{"compound": "tetragonal AsCsNa2O4", "space_group": "I-42m, #121", "method": "GGA-PBEsol", "formation energy [eV per atom]": -1.70}
{"compound": "Ga3AlN4", "space_group": "P3m1", "system": "+1.6% uniaxial strain along [0001]", "method": "GLLB-SC", "calculated band gap [eV]": 3.54, "lab value": "Ga3AlN4 (alloy, P63mc): band gap 3.95 eV (film, 106 nm, 300 K, spectroscopic ellipsometry)"}
{"compound": "tetragonal FeNi3Ti4", "space_group": "P4/mmm, #123", "method": "EAM (force field)", "remark": "without LO-TO splitting", "highest zone-center phonon [cm⁻¹]": 267}
{"compound": "tetragonal CoMoPd2", "space_group": "P4/mmm, #123", "method": "MACE-MPA-0 (machine-learned potential)", "remark": "without LO-TO splitting", "highest zone-center phonon [cm⁻¹]": 225}
{"compound": "monoclinic Co2Fe5Ni5", "space_group": "C2/m, #12", "method": "EAM (force field)", "volume [Å³ per atom]": 11.3}
{"compound": "hexagonal Al3Pd2Y", "space_group": "P6/mmm, #191", "method": "r2SCAN+D3(BJ)", "formation energy [eV per atom]": -0.91}
{"compound": "orthorhombic PbTi3", "space_group": "Cmcm, #63", "method": "r2SCAN+rVV10", "formation energy [eV per atom]": -0.15}
{"compound": "cubic Al2CTi6", "space_group": "Fm-3m, #225", "method": "GGA-PBEsol", "formation energy [eV per atom]": -0.43}